Calculations on HgMg3S3Se [P3m1] with PET-OMat-S (machine-learned potential) yield a bulk modulus B_0 of 51 GPa. Calculations on Y6ScInN8 [R-3m] with PET-OMat-S (machine-learned potential) yield a bulk modulus B_0 of 159 GPa. Measurements on unstrained RuAl (Pm-3m) find a bulk modulus of 208 GPa. Calculations on RuAl [Pm-3m] (on the lattice of NiAl) with GGA-PBEsol yield a bulk modulus B_0 of 359 GPa. Calculations on Cs₂PdC₂ [P-3m1, #164] with PET-OMAD-S (machine-learned potential) yield a bulk modulus B_0 of 32 GPa. Experiment gives ScN (Fm-3m) a bulk modulus of 221 GPa (powder, synchrotron XRD in a diamond anvil cell to 53.9 GPa). Calculations on scandium(III) nitride (ScN) [Fm-3m, #225] (same cell size and shape as InN) with GGA-PBEsol yield a bulk modulus B_0 of 126 GPa. Calculations on Sn₅C₂Ge₃ [I-4m2, #119] with PET-OMAD-S (machine-learned potential) yield a bulk modulus B_0 of 71 GPa. Measurements on HgS (P3221) find a bulk modulus of 19.4 GPa (powder, high-pressure X-ray diffraction to 20 GPa). With PBEsol+D3(BJ), we obtain for β-HgS [F-43m] a bulk modulus B_0 of 66 GPa. With SevenNet-l3i5+D3(BJ) (machine-learned potential), we obtain for CsNaO₈I₂ [R-3m, #166] a bulk modulus B_0 of 15 GPa.